- U2OsC2 (I4/mmm): PBEsol lattice constant a 3.412 Å, lattice constant c 12.35 Å, density 15.94 g/cm³, mean distance to the nearest neighbour 2.180 Å, shortest distance from C to its first shell of neighbours 2.121 Å, longest distance from C to its first shell of neighbours 2.436 Å [measured: a = 3.46, c = 12.58 Å (filled MoSi2 type)]
- AlGa3P4 (P3m1): GFN1-xTB (tight binding) volume 22.2 Å³ per atom
- tetragonal ZnScAlTe4 (No. 82): r2SCAN formation energy -0.76 eV per atom
- beta-Co, -2% uniaxial strain along [001]: EAM (force field) volume 11.3 Å³ per atom [measured: unstrained Co (Fm-3m): volume = 11.13 Å³/atom (diffraction)]